Relaxed structures from a DFT study of Co on Ti's site in TiO2 (I41/amd)

They can include metastable forms and reference structures, such as a clean host or a free molecule. Learned potentials proposed many of the starting structures, and made any amorphous part.

A periodic cell (CoO48Ti23, atomic moments summing to 4.8 μB), relaxed in r2SCAN with forces of up to 0.20 eV/Å left:
72
Lattice="0 0 9.58 -7.5551 7.5551 0 -9.4438 -1.8888 4.79" pbc="T T T"
Ti -3.754 2.829 1.188
Ti -7.555 6.627 1.206
O -5.665 2.849 1.603
O -9.446 6.625 1.606
O -7.553 2.802 3.186
O -3.771 2.822 3.182
O -11.329 6.6 3.186
O -7.554 6.593 3.192
Ti -5.663 -0.944 3.593
Ti -9.442 2.844 3.591
Ti -5.659 2.831 3.585
Ti -9.443 6.613 3.602
O -9.434 0.941 4.017
O -5.648 0.944 3.995
O -1.867 0.943 3.997
O -13.211 4.72 3.995
O -9.434 4.714 4.001
O -5.659 4.72 3.996
O -9.455 -0.938 5.583
O -5.675 -0.945 5.579
O -13.235 2.835 5.577
O -9.447 2.83 5.581
O -5.679 2.836 5.578
O -9.465 6.608 5.578
Co -9.446 0.936 5.977
Ti -5.691 0.945 5.979
Ti -1.901 0.938 5.99
Ti -13.22 4.72 5.988
Ti -9.441 4.697 5.995
Ti -5.668 4.722 5.987
O -11.33 0.957 6.398
O -7.561 0.952 6.397
O -3.782 0.956 6.393
O -15.109 4.742 6.398
O -11.336 4.724 6.397
O -7.555 4.737 6.396
O -9.444 0.932 7.966
O -5.67 0.933 7.971
O -1.888 0.945 7.978
O -13.22 4.71 7.98
O -9.441 4.718 7.982
O -5.666 4.709 7.976
Ti -11.333 0.949 8.38
Ti -7.557 0.943 8.377
Ti -3.787 0.946 8.375
Ti -15.11 4.719 8.385
Ti -11.332 4.727 8.385
Ti -7.556 4.72 8.391
O -7.558 -0.941 8.788
O -11.308 2.828 8.789
O -7.555 2.832 8.785
O -3.773 2.83 8.784
O -11.32 6.609 8.787
O -7.541 6.617 8.793
O -11.339 0.943 10.376
O -7.568 0.948 10.375
O -3.791 0.945 10.369
O -15.115 4.724 10.371
O -11.346 4.723 10.371
O -7.561 4.727 10.37
Ti -7.556 -0.938 10.778
Ti -11.329 2.825 10.779
Ti -7.545 2.835 10.779
Ti -11.329 6.609 10.778
O -9.445 -0.945 11.185
O -5.668 -0.936 11.184
O -13.222 2.846 11.183
O -9.444 2.853 11.185
O -7.553 -0.935 12.769
O -11.331 2.803 12.77
Ti -9.446 -0.957 13.165
Ti -13.224 2.834 13.171

A periodic cell (CoO48Ti23, charge +2, atomic moments summing to 2.7 μB), relaxed in r2SCAN with forces of up to 0.21 eV/Å left:
72
Lattice="0 0 9.58 -7.5551 7.5551 0 -9.4438 -1.8888 4.79" pbc="T T T"
Ti -3.78 2.834 1.14
Ti -7.556 6.559 1.248
O -5.67 2.841 1.591
O -9.446 6.655 1.612
O -3.747 2.823 3.143
O -7.549 2.76 3.204
O -7.562 6.538 3.207
O -11.322 6.577 3.184
Ti -5.652 -0.954 3.591
Ti -5.67 2.844 3.582
Ti -9.451 2.876 3.584
Ti -9.451 6.622 3.6
O -5.616 0.945 3.983
O -1.833 0.934 4
O -13.208 4.72 3.984
O -5.645 4.718 3.988
O -9.437 0.945 4.15
O -9.435 4.679 4.063
O -5.651 -0.95 5.571
O -13.261 2.84 5.569
O -5.661 2.841 5.565
O -9.461 6.611 5.603
O -9.451 -0.846 5.667
O -9.44 2.737 5.671
Ti -5.666 0.94 5.93
Co -9.447 0.948 5.978
Ti -1.894 0.977 5.989
Ti -13.223 4.717 5.987
Ti -5.661 4.713 5.98
Ti -9.445 4.774 6.04
O -11.306 0.949 6.35
O -7.584 0.952 6.351
O -3.778 0.96 6.382
O -11.33 4.682 6.396
O -7.556 4.707 6.404
O -15.116 4.78 6.398
O -9.445 0.931 7.797
O -5.694 0.93 7.937
O -1.89 0.981 7.997
O -13.221 4.708 7.979
O -5.673 4.733 7.976
O -9.435 4.771 7.998
Ti -7.512 0.936 8.341
Ti -11.376 0.951 8.345
Ti -3.777 0.94 8.368
Ti -15.106 4.721 8.386
Ti -11.341 4.726 8.389
Ti -7.548 4.713 8.392
O -7.597 -0.937 8.78
O -11.266 2.82 8.783
O -7.583 2.838 8.787
O -3.798 2.829 8.771
O -11.333 6.611 8.778
O -7.543 6.65 8.849
O -11.319 0.944 10.346
O -7.597 0.944 10.342
O -3.809 0.94 10.355
O -15.13 4.73 10.372
O -11.339 4.717 10.37
O -7.563 4.725 10.395
Ti -7.552 -0.948 10.772
Ti -11.331 2.832 10.77
Ti -7.547 2.794 10.773
Ti -11.337 6.616 10.767
O -9.447 -0.932 11.222
O -5.678 -0.935 11.184
O -13.212 2.846 11.183
O -9.442 2.849 11.22
O -7.561 -0.894 12.792
O -11.321 2.764 12.792
Ti -9.435 -0.986 13.167
Ti -13.232 2.847 13.165

A periodic cell (CoO48Ti23, charge +5), relaxed in r2SCAN with forces of up to 0.37 eV/Å left:
72
Lattice="0 0 9.58 -7.5551 7.5551 0 -9.4438 -1.8888 4.79" pbc="T T T"
Ti -3.912 2.832 1.149
Ti -7.525 6.419 1.269
O -5.711 2.853 1.591
O -9.393 6.778 1.604
O -3.753 2.833 3.134
O -7.575 2.718 3.193
O -7.537 6.486 3.231
O -11.293 6.561 3.171
Ti -5.634 -0.965 3.571
Ti -5.71 2.814 3.604
Ti -9.474 2.881 3.559
Ti -9.425 6.652 3.577
O -5.541 0.93 3.953
O -1.777 0.963 3.986
O -13.211 4.716 3.994
O -9.429 4.693 4.047
O -5.622 4.683 4.015
O -9.638 0.955 4.141
O -5.663 -0.957 5.577
O -13.193 2.813 5.584
O -9.372 2.794 5.65
O -5.832 2.781 5.581
O -9.471 6.654 5.587
O -8.897 -0.595 5.891
Ti -5.481 0.909 5.912
Ti -1.824 0.997 5.985
Co -9.63 1.133 5.995
Ti -13.207 4.705 5.99
Ti -5.681 4.668 5.989
Ti -9.447 4.858 6.033
O -7.901 0.398 6.095
O -11.297 0.877 6.335
O -3.745 0.98 6.357
O -15.1 4.716 6.394
O -11.311 4.667 6.388
O -7.57 4.742 6.415
O -5.823 0.942 7.803
O -9.458 1.129 7.838
O -1.911 0.981 7.988
O -13.213 4.72 7.976
O -9.438 4.841 8.005
O -5.695 4.787 7.989
Ti -7.593 0.91 8.436
Ti -11.392 0.977 8.418
Ti -3.78 0.956 8.387
Ti -15.086 4.688 8.404
Ti -7.564 4.723 8.374
Ti -11.339 4.759 8.387
O -7.631 -0.968 8.78
O -3.891 2.828 8.756
O -11.315 2.85 8.782
O -7.593 2.851 8.768
O -11.388 6.638 8.773
O -7.557 6.768 8.962
O -7.579 0.922 10.32
O -3.795 0.959 10.345
O -11.326 0.959 10.356
O -15.108 4.701 10.389
O -11.297 4.74 10.381
O -7.595 4.685 10.406
Ti -7.482 -1.02 10.779
Ti -7.606 2.765 10.778
Ti -11.373 2.875 10.775
Ti -11.284 6.626 10.77
O -9.425 -0.927 11.238
O -5.647 -0.936 11.167
O -13.238 2.781 11.177
O -9.463 2.824 11.204
O -7.534 -0.877 12.776
O -11.349 2.828 12.782
Ti -9.411 -0.901 13.124
Ti -13.258 2.842 13.168

A periodic cell (CoO48Ti23, charge +4, atomic moments summing to 2.8 μB), relaxed in r2SCAN with forces of up to 0.40 eV/Å left:
72
Lattice="0 0 9.58 -7.5551 7.5551 0 -9.4438 -1.8888 4.79" pbc="T T T"
Ti -3.89 2.852 1.152
Ti -7.515 6.407 1.279
O -5.713 2.85 1.598
O -9.387 6.779 1.598
O -3.773 2.836 3.147
O -7.591 2.697 3.192
O -7.542 6.495 3.226
O -11.291 6.584 3.163
Ti -5.625 -0.97 3.572
Ti -5.721 2.806 3.601
Ti -9.493 2.926 3.572
Ti -9.422 6.667 3.578
O -5.548 0.93 3.957
O -1.763 0.981 3.994
O -13.216 4.72 3.986
O -9.442 4.717 4.041
O -5.648 4.678 4.022
O -9.632 0.946 4.179
O -5.647 -0.961 5.565
O -13.212 2.825 5.571
O -9.403 2.819 5.633
O -5.83 2.774 5.586
O -9.463 6.661 5.585
O -8.873 -0.618 5.884
Ti -5.468 0.901 5.9
Ti -1.82 1.009 5.972
Co -9.613 1.123 5.991
Ti -13.21 4.708 5.989
Ti -5.69 4.666 5.992
Ti -9.463 4.856 6.031
O -7.879 0.375 6.091
O -11.324 0.887 6.356
O -3.733 0.982 6.365
O -15.097 4.701 6.409
O -11.324 4.697 6.402
O -7.578 4.733 6.418
O -5.809 0.938 7.798
O -9.441 1.132 7.796
O -1.893 1.012 8.001
O -13.219 4.721 7.983
O -9.442 4.839 8.002
O -5.703 4.772 7.991
Ti -7.557 0.896 8.436
Ti -11.422 0.99 8.387
Ti -3.759 0.964 8.396
Ti -15.089 4.676 8.4
Ti -7.574 4.692 8.37
Ti -11.345 4.759 8.389
O -7.637 -0.968 8.784
O -7.608 2.834 8.768
O -3.887 2.834 8.763
O -11.31 2.851 8.785
O -11.377 6.646 8.773
O -7.551 6.755 8.967
O -7.573 0.918 10.321
O -11.316 0.967 10.349
O -3.804 0.964 10.346
O -15.109 4.698 10.391
O -11.297 4.745 10.379
O -7.596 4.673 10.402
Ti -7.478 -1.027 10.778
Ti -7.601 2.759 10.793
Ti -11.372 2.875 10.773
Ti -11.281 6.635 10.77
O -9.421 -0.941 11.237
O -5.646 -0.944 11.165
O -13.244 2.79 11.177
O -9.466 2.832 11.21
O -7.535 -0.863 12.772
O -11.351 2.807 12.777
Ti -9.402 -0.947 13.12
Ti -13.261 2.85 13.164

A periodic cell (CoO48Ti23, charge +4, atomic moments summing to 4.6 μB), relaxed in r2SCAN with forces of up to 0.22 eV/Å left:
72
Lattice="0 0 9.58 -7.5551 7.5551 0 -9.4438 -1.8888 4.79" pbc="T T T"
Ti -3.848 2.857 1.169
Ti -7.523 6.42 1.283
O -5.705 2.869 1.63
O -9.397 6.773 1.584
O -7.597 2.73 3.205
O -3.789 2.849 3.205
O -7.542 6.506 3.215
O -11.296 6.613 3.155
Ti -5.627 -0.961 3.58
Ti -5.725 2.825 3.604
Ti -9.496 2.938 3.557
Ti -9.433 6.676 3.562
O -5.585 0.941 3.965
O -1.749 0.995 3.972
O -13.212 4.725 3.985
O -9.461 4.728 4.031
O -5.663 4.696 4.027
O -9.536 0.913 4.206
O -5.601 -0.939 5.556
O -13.217 2.835 5.572
O -9.324 2.845 5.621
O -5.843 2.785 5.602
O -9.487 6.681 5.566
Ti -5.416 0.939 5.897
Ti -1.815 1.048 5.928
O -9.173 -0.773 5.988
Co -9.595 1.185 5.962
Ti -13.204 4.716 5.98
Ti -5.68 4.678 5.999
Ti -9.455 4.892 6.032
O -7.982 -0.241 6.151
O -11.387 0.895 6.387
O -3.702 1.039 6.367
O -15.099 4.701 6.404
O -11.316 4.685 6.394
O -7.571 4.783 6.418
O -9.356 1.168 7.739
O -5.859 0.915 7.764
O -1.892 1.037 7.994
O -13.216 4.746 7.975
O -9.437 4.842 7.993
O -5.695 4.776 7.989
Ti -11.426 1.012 8.335
Ti -3.746 0.971 8.401
Ti -15.076 4.684 8.397
Ti -7.564 4.713 8.373
Ti -11.338 4.755 8.381
Ti -7.551 0.936 8.525
O -7.651 -0.952 8.806
O -3.905 2.835 8.778
O -11.307 2.86 8.776
O -7.582 2.854 8.798
O -11.365 6.653 8.757
O -7.546 6.741 8.925
O -11.265 0.985 10.333
O -3.837 0.963 10.336
O -7.552 0.935 10.38
O -15.073 4.7 10.389
O -11.307 4.75 10.368
O -7.593 4.685 10.396
Ti -7.463 -1.03 10.783
Ti -7.578 2.801 10.819
Ti -11.363 2.871 10.767
Ti -11.288 6.634 10.757
O -9.422 -0.984 11.193
O -5.642 -0.948 11.166
O -13.235 2.78 11.178
O -9.462 2.869 11.212
O -7.545 -0.876 12.776
O -11.347 2.779 12.777
Ti -9.43 -0.983 13.044
Ti -13.251 2.846 13.168

A periodic cell (CoO96Ti47, charge -1), relaxed in r2SCAN:
144
Lattice="0 -7.5551 9.58 0 7.5551 9.58 -11.3326 -7.5551 0" pbc="T T T"
O -3.78 -2.836 0.785
Ti -11.331 -8.453 1.209
Ti -7.609 -4.722 1.179
O -5.669 -4.72 1.6
O -1.896 -0.956 1.611
O -11.33 -8.513 3.195
O -7.574 -4.725 3.163
O -3.782 -4.725 3.188
O -3.777 -0.956 3.187
Ti -9.474 -4.722 3.531
Ti -9.441 -8.502 3.595
Ti -5.682 -4.721 3.568
Ti -1.887 -0.948 3.594
O -9.447 -6.614 3.987
O -5.674 -6.609 3.992
O -5.675 -2.835 3.991
O -1.883 -2.837 4.008
O -1.878 0.94 3.987
O -9.481 -4.722 5.55
O -9.455 -8.499 5.585
O -5.674 -4.722 5.571
O -1.893 -4.722 5.589
O -5.67 -0.944 5.577
O -1.884 -0.943 5.585
O -1.859 2.833 5.55
Ti -9.456 -10.389 6.001
Ti -9.455 -6.603 5.975
Ti -5.668 -6.607 5.982
Ti -9.454 -2.843 5.974
Ti -5.669 -2.838 5.981
Ti -1.881 -2.834 6.001
Ti -1.881 0.953 5.975
O -7.563 -6.598 6.385
O -3.778 -6.61 6.39
O -0.003 -2.854 6.426
O -7.563 -2.841 6.386
O -3.78 -2.829 6.39
O -0.002 0.941 6.398
O -3.774 0.957 6.386
O -0.002 4.729 6.397
O -9.443 -10.394 7.988
O -9.448 -6.613 7.972
O -5.672 -6.613 7.967
O -1.893 -6.611 7.988
O -9.448 -2.836 7.972
O -5.673 -2.834 7.967
O -1.893 -2.837 7.987
O -5.662 0.941 7.967
O -1.887 0.942 7.972
O -1.887 4.718 7.972
Ti -7.556 -10.385 8.38
Ti -7.562 -6.608 8.377
Ti -3.781 -6.613 8.379
Ti -0.002 -6.582 8.444
Ti -0.002 -2.861 8.444
Ti -7.563 -2.835 8.376
Ti -3.782 -2.83 8.379
Ti -7.555 0.943 8.379
Ti -3.775 0.947 8.377
Ti -0.002 0.936 8.404
Ti -0.002 4.73 8.403
O -7.552 -8.495 8.782
O -3.775 -8.505 8.782
O -11.33 -4.723 8.786
O -7.555 -4.722 8.786
O -3.784 -4.721 8.774
O -7.554 -0.95 8.782
O 0 -0.961 8.808
O -11.331 -0.929 8.806
O -3.775 -0.939 8.783
O -3.773 2.832 8.787
O -0.001 -4.722 8.867
O -7.547 -10.378 10.361
O -7.556 -6.608 10.365
O -3.792 -6.621 10.36
O 0.001 -6.604 10.43
O -7.555 -2.836 10.364
O -3.79 -2.823 10.36
O -0.001 -2.84 10.431
O -7.546 0.933 10.359
O -3.781 0.946 10.365
O -0.002 0.946 10.368
O -0.002 4.72 10.367
Ti -11.33 -8.547 10.791
Ti -7.553 -8.497 10.775
Ti -3.774 -8.503 10.774
Ti -11.33 -4.722 10.774
Ti -7.539 -4.723 10.782
Ti -3.722 -4.724 10.758
Co 0 -4.722 10.775
Ti -7.554 -0.947 10.775
Ti -3.774 -0.944 10.775
Ti -3.789 2.832 10.783
O -9.453 -12.277 11.123
O -1.878 -4.722 11.122
O -9.434 -8.482 11.192
O -5.665 -8.497 11.184
O -9.439 -4.719 11.191
O -5.662 -4.72 11.18
O -9.433 -0.958 11.193
O -5.665 -0.943 11.185
O -1.897 -0.929 11.194
O -1.891 2.834 11.191
O -3.756 -4.722 12.742
O 0.001 -4.722 12.684
O -11.331 -8.491 12.777
O -7.55 -8.494 12.767
O -11.33 -4.724 12.769
O -7.547 -4.724 12.768
O -7.55 -0.953 12.767
O -3.778 -0.94 12.767
Ti -5.649 -4.721 13.149
Ti -1.857 -4.722 13.111
Ti -9.442 -8.496 13.175
Ti -5.664 -8.499 13.168
Ti -9.44 -4.722 13.174
Ti -5.665 -0.944 13.169
Ti -1.888 -0.941 13.176
Ti -1.889 2.833 13.174
O -9.445 -10.385 13.567
O -9.441 -6.607 13.588
O -5.649 -6.609 13.572
O -9.441 -2.837 13.588
O -5.651 -2.835 13.572
O -1.881 -2.83 13.567
O -1.883 0.948 13.589
O -9.456 -8.5 15.165
O -9.447 -4.722 15.169
O -5.667 -4.721 15.152
O -5.67 -0.944 15.158
O -1.884 -0.945 15.166
Ti -9.454 -6.611 15.58
Ti -5.667 -6.607 15.562
Ti -5.667 -2.837 15.562
Ti -1.881 -2.843 15.554
Ti -1.88 0.943 15.581
O -7.557 -6.611 15.97
O -7.559 -2.829 15.971
O -3.774 -2.841 15.965
O -0.001 0.969 16.006
O -5.663 -2.836 17.547
O -9.442 -6.609 17.567
Ti -3.775 -2.835 17.956
O -7.544 -4.723 18.354

A periodic cell (CoO96Ti47, charge +1, atomic moments summing to 1.9 μB), relaxed in r2SCAN:
144
Lattice="0 -7.5551 9.58 0 7.5551 9.58 -11.3326 -7.5551 0" pbc="T T T"
O -3.767 -2.83 0.785
Ti -7.553 -4.72 1.143
Ti -11.33 -8.512 1.232
O -5.67 -4.719 1.584
O -1.885 -0.914 1.603
O -7.57 -4.721 3.148
O -11.33 -8.522 3.196
O -3.783 -4.721 3.175
O -3.774 -0.943 3.181
Ti -9.434 -8.501 3.595
Ti -9.393 -4.723 3.564
Ti -5.654 -4.72 3.575
Ti -1.894 -0.942 3.596
O -9.479 -6.603 3.986
O -5.673 -6.606 3.985
O -5.672 -2.835 3.986
O -1.887 -2.833 3.999
O -1.846 0.952 3.987
O -9.451 -8.494 5.578
O -9.477 -4.72 5.559
O -5.671 -4.72 5.563
O -1.897 -4.722 5.578
O -5.668 -0.943 5.571
O -1.887 -0.939 5.579
O -1.862 2.836 5.558
Ti -9.443 -10.387 5.989
Ti -9.454 -6.606 5.987
Ti -5.674 -6.608 5.977
Ti -9.453 -2.835 5.984
Ti -5.673 -2.833 5.978
Ti -1.892 -2.834 5.988
Ti -1.88 0.95 5.983
O -7.566 -6.596 6.386
O -3.781 -6.611 6.383
O -0.002 -2.858 6.419
O -7.566 -2.843 6.386
O -3.78 -2.828 6.384
O -0.002 0.937 6.414
O -3.768 0.959 6.385
O 0 4.735 6.414
O -9.443 -10.396 7.976
O -9.454 -6.625 7.98
O -5.673 -6.61 7.962
O -1.891 -6.602 7.976
O -9.454 -2.818 7.98
O -5.673 -2.832 7.963
O -1.891 -2.845 7.977
O -5.66 0.944 7.963
O -1.879 0.932 7.979
O -1.88 4.735 7.979
Ti -11.33 -14.136 8.389
Ti -7.554 -10.374 8.366
Ti -7.559 -6.607 8.375
Ti -3.783 -6.619 8.367
Ti -0.004 -2.862 8.398
Ti -7.559 -2.831 8.375
Ti -3.785 -2.821 8.368
Ti -7.55 0.936 8.367
Ti -3.776 0.946 8.375
Ti -0.002 0.932 8.401
Ti -0.002 4.737 8.401
O -7.549 -8.495 8.779
O -3.779 -8.501 8.779
O -11.331 -4.721 8.806
O -7.561 -4.72 8.781
O -3.787 -4.721 8.768
O 0.001 -0.995 8.844
O -7.55 -0.945 8.778
O -3.777 -0.941 8.778
O -3.768 2.834 8.781
O 0 6.663 8.847
O -11.327 -12.279 8.885
O -7.551 -10.383 10.353
O -11.331 -6.626 10.392
O -7.564 -6.611 10.365
O -3.783 -6.613 10.353
O -7.565 -2.83 10.365
O -3.785 -2.828 10.354
O -7.551 0.943 10.353
O -3.769 0.944 10.364
O 0.001 4.736 10.392
O -0.001 -6.506 10.459
O -0.001 -2.934 10.452
Ti -3.768 -4.722 10.724
Co -11.326 -12.282 10.821
Ti -11.329 -8.497 10.81
Ti -7.549 -8.499 10.769
Ti -3.777 -8.498 10.768
Ti -11.328 -4.725 10.787
Ti -7.55 -4.722 10.764
Ti -7.549 -0.943 10.768
Ti -3.776 -0.945 10.768
Ti -3.772 2.833 10.764
O -9.471 -12.273 11.135
O -1.862 -4.718 11.135
O -9.442 -8.523 11.183
O -5.664 -8.498 11.177
O -9.443 -4.721 11.184
O -5.659 -4.72 11.165
O -1.886 -0.967 11.182
O -9.443 -0.916 11.182
O -5.664 -0.941 11.176
O -1.885 2.834 11.184
O -11.329 -12.277 12.614
O -3.759 -4.721 12.729
O -11.329 -8.48 12.774
O -7.552 -8.499 12.761
O -11.33 -4.722 12.771
O -7.545 -4.722 12.756
O -7.553 -0.944 12.761
O -3.774 -0.946 12.761
Ti -1.935 -4.716 13.141
Ti -9.434 -8.498 13.174
Ti -5.663 -8.497 13.167
Ti -9.44 -4.721 13.171
Ti -5.675 -4.719 13.153
Ti -5.664 -0.942 13.165
Ti -1.893 -0.939 13.174
Ti -1.888 2.836 13.172
O -9.477 -10.393 13.567
O -9.438 -6.609 13.578
O -5.653 -6.606 13.566
O -9.438 -2.834 13.577
O -5.655 -2.835 13.565
O -1.846 -2.839 13.565
O -1.887 0.947 13.576
O -5.666 -4.72 15.143
O -9.449 -8.501 15.158
O -9.439 -4.719 15.159
O -5.668 -0.942 15.15
O -1.886 -0.947 15.157
Ti -9.439 -6.609 15.565
Ti -5.659 -6.608 15.556
Ti -5.661 -2.833 15.557
Ti -1.88 -2.836 15.567
Ti -1.895 0.945 15.568
O -7.553 -6.611 15.963
O -7.554 -2.826 15.963
O -3.769 -2.841 15.965
O 0 0.973 15.997
O -5.661 -2.832 17.542
O -9.443 -6.603 17.556
Ti -3.778 -2.832 17.954
O -7.542 -4.72 18.347

A periodic cell (CoO96Ti47, charge +3), relaxed in r2SCAN:
144
Lattice="0 -7.5551 9.58 0 7.5551 9.58 -11.3326 -7.5551 0" pbc="T T T"
O -3.703 -2.822 0.802
Ti -7.387 -4.746 1.138
O -5.634 -4.69 1.566
O -1.848 -0.81 1.599
O -7.67 -4.699 3.052
O -11.329 -8.546 3.219
O -3.8 -4.715 3.185
O -3.769 -0.941 3.168
Ti -9.433 -8.487 3.605
Ti -5.658 -4.709 3.603
Ti -1.888 -0.911 3.595
Ti -9.47 -4.699 3.691
O -9.495 -6.597 4
O -5.732 -6.594 3.973
O -5.712 -2.83 3.977
O -1.902 -2.816 3.984
O -1.837 0.977 3.99
O -9.462 -8.497 5.593
O -9.491 -4.706 5.573
O -5.699 -4.711 5.551
O -1.913 -4.706 5.577
O -5.67 -0.941 5.561
O -1.905 -0.924 5.575
O -1.887 2.856 5.586
Ti -9.464 -10.39 5.987
Ti -9.46 -6.634 6
Ti -5.715 -6.608 5.972
Ti -9.453 -2.77 6
Ti -5.691 -2.816 5.98
Ti -1.922 -2.814 5.974
Ti -1.902 0.946 5.998
O -7.588 -6.588 6.383
O -3.814 -6.588 6.367
O -0.023 -2.859 6.398
O -7.589 -2.836 6.393
O -3.804 -2.828 6.376
O -0.014 0.945 6.409
O -3.778 0.971 6.38
O -0.019 4.725 6.424
O -9.48 -10.484 7.975
O -9.464 -6.648 7.982
O -5.697 -6.62 7.955
O -1.927 -6.641 7.952
O -9.479 -2.764 7.995
O -5.693 -2.828 7.962
O -1.917 -2.82 7.957
O -5.664 0.938 7.953
O -1.898 0.914 7.977
O -1.89 4.805 7.999
Ti -7.593 -10.406 8.373
Ti -7.566 -6.625 8.392
Ti -3.802 -6.616 8.365
Ti -0.038 -2.885 8.367
Ti -7.569 -2.832 8.384
Ti -3.797 -2.826 8.363
Ti -7.551 0.93 8.363
Ti -3.798 0.941 8.384
Ti -0.015 0.889 8.366
Ti -0.022 4.672 8.367
O -7.573 -8.522 8.792
O -3.829 -8.493 8.79
O -7.597 -4.726 8.78
O -3.828 -4.72 8.758
O -0.014 -1.01 8.821
O -7.565 -0.944 8.779
O -3.811 -0.944 8.784
O -3.765 2.842 8.79
O -0.015 2.826 8.784
O -0.22 -4.772 8.927
O -0.003 6.812 8.999
O -11.256 -10.451 10.376
O -7.689 -10.43 10.378
O -7.55 -6.622 10.364
O -3.775 -6.598 10.359
O -7.595 -2.837 10.367
O -3.73 -2.84 10.359
O -7.535 0.935 10.356
O -3.773 0.944 10.367
O -0.01 0.904 10.37
O -0.024 4.662 10.395
O -10.529 -13.664 10.72
Ti -3.877 -4.717 10.722
Ti -11.331 -8.515 10.812
Ti -7.556 -8.524 10.767
Ti -3.765 -8.493 10.775
Ti -11.324 -4.821 10.804
Ti -7.584 -4.734 10.754
Ti -11.325 -1.164 10.842
Ti -7.547 -0.956 10.771
Ti -3.782 -0.942 10.768
Ti -3.706 2.838 10.755
Co -0.166 -4.598 10.855
O -9.628 -12.627 10.985
O -1.854 -4.756 11.125
O -9.449 -8.478 11.192
O -5.667 -8.537 11.161
O -9.454 -4.746 11.18
O -5.685 -4.7 11.156
O -5.668 -0.98 11.17
O -1.884 -0.98 11.182
O -9.456 -0.912 11.189
O -1.876 2.8 11.193
O -3.754 -4.713 12.712
O -0.012 -4.56 12.687
O -7.552 -8.479 12.758
O -7.55 -4.718 12.753
O -7.562 -0.945 12.756
O -3.787 -0.901 12.756
O -0.005 -0.945 12.771
O -0.003 2.828 12.768
Ti -9.431 -8.475 13.161
Ti -5.666 -8.494 13.153
Ti -9.433 -4.704 13.178
Ti -5.682 -4.708 13.182
Ti -1.936 -4.686 13.243
Ti -5.667 -0.94 13.165
Ti -1.903 -0.919 13.163
Ti -1.894 2.855 13.196
O -9.436 -10.363 13.583
O -9.439 -6.6 13.577
O -5.639 -6.6 13.558
O -9.439 -2.827 13.577
O -5.65 -2.826 13.575
O -1.924 -2.807 13.587
O -1.897 0.956 13.577
O -5.687 -4.712 15.145
O -9.482 -8.477 15.173
O -9.438 -4.712 15.151
O -5.68 -0.935 15.151
O -1.891 -0.925 15.167
Ti -5.652 -6.609 15.545
Ti -9.404 -6.587 15.551
Ti -5.689 -2.821 15.574
Ti -1.919 -2.781 15.587
Ti -1.962 0.959 15.557
O -7.552 -6.628 15.951
O -7.575 -2.811 15.975
O -3.787 -2.832 15.986
O -0.013 0.996 15.975
O -9.441 -6.534 17.54
O -5.684 -2.833 17.561
Ti -0.005 1.012 17.836
Ti -3.81 -2.818 17.968
O -7.493 -4.734 18.335
